cubic perovskite CsCaF3 (space group Pm-3m), +2% biaxial strain in the (001) plane by PBEsol => total energy per atom referenced to zero strain 4.857 meV atom⁻¹, average in-plane stress (tensile positive) 2.164 GPa
Ag6CTe (space group P-6m2) by PET-OMat-S (machine-learned potential) => heat of formation 0.67 eV per atom
Ag2FeGeO4 (space group Pc) by PBE+U => V/N 14.7 Å³/atom
Cu3SbSe4 (space group I-42m), +1% biaxial strain in the (001) plane by PET-OMAD-S (machine-learned potential) => V/N 22.2 Å³/atom [lab value: unstrained Cu3SbSe4 (I-42m): volume = 22.59 Å³/atom (diffraction)]
tetragonal As2BaNi2 by LDA => electronic density of states at the Fermi level N(EF) 0.744 states/eV per atom
B3C3Nb5Ti (space group P3m1), P = 7.5 GPa by BLYP => DOS near EF (about ±0.4 eV) 0.347 states/eV per atom
PtS4Sn (space group P3m1) by PBE+D3(BJ) => directionally averaged hole effective mass (harmonic mean) 1.071 m₀, shear modulus (VRH average) 26.83 GPa, VRH Young's modulus 66.86 GPa, elastic stiffness constant C11 157.5 GPa, elastic stiffness constant C12 46.13 GPa, elastic stiffness constant C13 18.06 GPa
Nowotny–Juza LiPZn, -1% equibiaxial strain in (001) by PBE => density 3.684 g/cm^3, average nearest-neighbor distance 2.473 Å, minimum distance from Zn to its nearest neighbors 2.473 Å, longest Zn bond length in the first coordination shell 2.473 Å
Au2ZnSnO4 (space group P-3m1) by PBEsol => density 9.606 g/cm^3, average nearest-neighbor distance 2.061 Å, unit-cell parameter a 3.201 Å
HfZrP2I2, sheet by PBEsol => average nearest-neighbor distance 2.673 Å, thickness excluding van der Waals radii 3.251 Å, unit-cell parameter a 3.829 Å, cell parameter along the b axis 6.628 Å, avg. NN distance at the I site (3 neighbors) 3.023 Å
YScAl2N4 (space group Pmm2), -2.25% biaxial strain in the (100) plane by PBEsol => electron effective mass 0.33 m₀
S7SeTi4 (space group Pm) by PBE+D3(BJ) => density 3.645 g/cm^3, average nearest-neighbor distance 2.414 Å, unit-cell parameter a 5.840 Å, cell parameter along the b axis 3.371 Å, unit-cell edge length c 11.45 Å, lattice angle β of the conventional cell 90.01 deg
ferroelectric LiNbO3, Cc input geometry by MACE-MPA-0 (machine-learned potential) => total-energy difference E − E_R-3c -33.90 meV atom⁻¹
Cs2LiLaI6 (space group Fm-3m) by PBEsol => calculated minimum direct energy gap 2.955 eV
NiPS3 (space group C2/m), +3% biaxial (001) strain at constant perpendicular cell length by PBE+D3(BJ) => maximum local spin moment 1.118 Bohr magnetons, total energy per atom referenced to zero strain 16.89 meV atom⁻¹, average in-plane stress (tensile positive) 5.014 GPa [lab value: unstrained NiPS3 (monoclinic layered honeycomb, C2/m): ordered moment = 1.05 μB (for Ni, quoted from earlier experiment)]
TaNbMo6 (space group P4/mmm) by RPBE => DOS near EF (about ±0.2 eV) 0.752 states/eV per atom